DFT results

Compound  Space group  Case  Functional  Remark  Result  lab value
tetragonal CaZnSi  P4/nmm  -  vdW-DF3-opt1  -  volume 19.8 Å³ per atom  -
orthorhombic SnCl3Br  Pmn21  under 3 GPa pressure  r2SCAN+D3(BJ)  without LO-TO splitting  highest zone-center phonon 396 cm⁻¹  -
monoclinic Cd3PClI2  Pm  -  r2SCAN meta-GGA  -  calculated band gap 1.68 eV  -
tetragonal FeSi2  -  +2% [001] uniaxial strain  DFT (PBEsol)  -  volume 12.5 Å³ per atom  unstrained FeSi2 (P4/mmm): volume 12.47 Å³/atom (diffraction)
trigonal Be3Zn3S5Se  P3m1  (0001) in-plane biaxial strain of +2%  HSE06+BSE  -  refractive index at 589 nm with excitons 2.509  -
orthorhombic HfGeO4  Cmmm  +3% biaxial (001) strain at constant perpendicular cell length  WC  -  energy relative to the unstrained cell 26.70 meV/atom; mean in-plane stress, positive in tension 11.75 GPa  -
tetragonal Rb2NaAsBr2Cl4  I4/mmm  -  PET-MAD-S 1.6 (machine-learned potential)  -  formation energy -1.61 eV per atom  -
tetragonal NbPd2Cu  P4/mmm  -  r2SCAN meta-GGA  -  formation energy -0.04 eV per atom  -
orthorhombic HfTi2In  Pmmm  -  PET-MAD-S 1.6 (machine-learned potential)  -  lowest optical phonon at the zone centre (negative if imaginary) 99.83 cm⁻¹  -
Mo2SSe2Te  Pm  +2% biaxial strain in the (001) plane  rVV10  -  lowest optical phonon at the zone centre (negative if imaginary) 95.43 cm⁻¹  -
cubic Co8N  Fm-3m  under +1.5% shear between [001] and [110]  DFT (PBEsol)  without LO-TO splitting  highest zone-center phonon 612 cm⁻¹  -
tetragonal Ni2Cu2Al  I4/mmm  (001) in-plane biaxial strain of -1%  DFT (PBEsol)  -  volume 11.2 Å³ per atom  -
trigonal Ge3S2Se4  P-3m1  -  r2SCAN+D3(BJ)  -  density 5.055 g/cm³; mean distance to the nearest neighbour 2.495 Å; lattice constant a 3.533 Å; lattice constant c 18.16 Å; mean distance from the Ge site to its 6 nearest neighbours 2.505 Å  -
MgTi2O4  Fd-3m  +3% biaxial strain in the (110) plane  HSE06 hybrid DFT  -  volume 11.0 Å³ per atom  -
Cu2CdTiS4  I-42m  -1.5% uniaxial strain along [100]  r2SCAN meta-GGA  -  volume 20.0 Å³ per atom  -
orthorhombic W2RhNi  Pmm2  -  r2SCAN meta-GGA  -  formation energy -0.02 eV per atom  -
AlSc3Ru2  P4/mmm  on the lattice of MgSc3Ru2  vdW-DF2  -  density of states within about 0.2 eV of the Fermi level 0.567 states/eV per atom  -
L10 TaIr  -  -  HSEsol  -  bulk modulus 319 GPa  -
orthorhombic Sn8SSe6Te  Cmmm  -  r2SCAN meta-GGA  -  lowest optical phonon at the zone centre (negative if imaginary) -56.67 cm⁻¹  -
monoclinic Ta2S5  C2/m  -  r2SCAN meta-GGA  -  density 4.127 g/cm³; mean distance to the nearest neighbour 2.291 Å; lattice constant a 9.733 Å; lattice constant b 8.308 Å; lattice constant c 6.579 Å; β of the conventional cell 127.8 °  -
tetragonal ScAlN2  P4/mmm  -  MACE-MPA-0+D3(BJ) (machine-learned potential)  -  volume 10.0 Å³ per atom  -
double perovskite Ba2MgTeO6  -  -  DFT-LDA  doubtful: it includes the strain energy of another functional's geometry  formation energy -2.67 eV per atom  -
tetragonal WGe2  I4/mmm  -0.75% [100] uniaxial strain  PET-OMAD-S (machine-learned potential)  -  lowest optical phonon at the zone centre (negative if imaginary) 168.9 cm⁻¹  -
orthorhombic SO2Cl2  Fdd2  under 2 GPa pressure  HSE06+D3  doubtful: it relaxed to a cell whose proportions differ from the given one's by over 8%  calculated smallest direct gap 5.926 eV  -